DFT results

Compound & Symmetry & System & Functional & Calculated bandgap [eV] & observed \\
\hline
ordered Al$_{0.5}$Ga$_{1.5}$O$_{3}$ & R3 & +3% (0001) biaxial strain, out-of-plane dimension fixed & HSE06@PBE & 3.91 & Al0.5Ga1.5O3 (alloy, monoclinic beta, C2/m): band gap 5.15 eV (film, XPS energy loss onset) \\
6H-zinc(II) selenide & - & +3% [1$\bar{1}$00] uniaxial strain & HSE06+D3(BJ) & 2.40 & unstrained ZnSe (F-43m): band gap 2.67 eV (300 K, direct) \\
Sc$_{2}$AgGeN$_{4}$ & P$\bar{6}$m2 & - & DFT (PBEsol) & 0.00 & - \\
SnSiGe & Cm & +1.6% biaxial strain in the (100) plane, other dimensions held & DFT (PBEsol) & 0.00 & - \\
HfZrSe4 & P21/m & -2% uniaxial strain along [100] & HSE06@PBE & 1.52 & - \\
HgF2 & Fm-3m & at 5 GPa & GLLB-SC & 3.05 & - \\
NiAs-type SnCu & - & uniaxial ε_[0001] = +1%, ε$_{⊥}$ = 0 & DFT (r2SCAN) & 0.00 & - \\
Sr2HfSnO6 & I4/m & -1.5% biaxial strain in the (001) plane & vdW-DF & 4.47 & - \\
GeBiTe2 & C2/m & - & PW91 & 0.00 & - \\
Al2ZrO5 & Cmcm & +3% biaxial strain in the (001) plane, other dimensions held & HSE03 & 6.09 & - \\
Na3CuI4 & R-3m & - & HSEsol & 3.23 & - \\
MnAu & C2/m & (100) plane strained biaxially by -1% & DFT (PBEsol) & 0.00 & unstrained MnAu (phase not stated): band gap 0 eV (metallic, no gap) \\